First-principles data

According to r2SCAN+rVV10, theta-alumina (uniaxially strained by -0.5% along [010]) has an atomic volume of 9.3 Å³/atom. In the lab, unstrained Al2O3 (C2/m) shows a volume of 9.37 Å³/atom (diffraction). At the DFT-PBEsol level, La2GaAl2Ge (Amm2) shows an atomic volume of 23.3 Å³/atom. According to r2SCAN+D4, orthorhombic AgNCO (Cmcm) has an atomic volume of 14.8 Å³/atom. At the DFT-PBEsol level, Ga2In2AlN5 (R-3m) shows an atomic volume of 10.4 Å³/atom. According to MACE-MPA-0 (machine-learned potential), KLiCdO2 (P3m1) has an atomic volume of 15.2 Å³/atom. According to DFT-PBEsol, trigonal TaNbCN (P-3m1) has an atomic volume of 11.1 Å³/atom. At the DFT-r2SCAN level, tetragonal K4Sr4AsPBi2 (I4mm) shows an atomic volume of 41.4 Å³/atom. According to rigid-ion Morse (force field), monoclinic ordered Ge0.25Si0.75O2 (P2/m) has an atomic volume of 8.6 Å³/atom. According to DFT-r2SCAN, tetragonal BaCrNiAs2 (I-4m2) (external pressure of 12 GPa) has an atomic volume of 18.4 Å³/atom. At the r2SCAN+D3(BJ)-ATM level, Hf2NbSe2Te4 (P3m1) (+1.5% uniaxial strain along [11-20]) shows an atomic volume of 28.0 Å³/atom. At the DFT-PBEsol level, trigonal CsPbGaCl6 (P312) shows an atomic volume of 34.3 Å³/atom. At the vdW-DF3-opt1 level, TlSiS3 (P-31m) shows an atomic volume of 22.3 Å³/atom. At the HISS level, Cu3Au-type Pt3Cd shows an atomic volume of 15.8 Å³/atom. At the DFT-HSE06 level, stannite CuZn2InS4 (I-42m) (+0.8% uniaxial strain along [110]) shows an atomic volume of 20.8 Å³/atom. At the DFT (LDA) level, rhombohedral ordered Sn0.3Ge0.7 (R3m) shows an atomic volume of 25.2 Å³/atom. According to DFT-PBEsol, monoclinic MgBe3H4F4 (C2) has an atomic volume of 12.3 Å³/atom.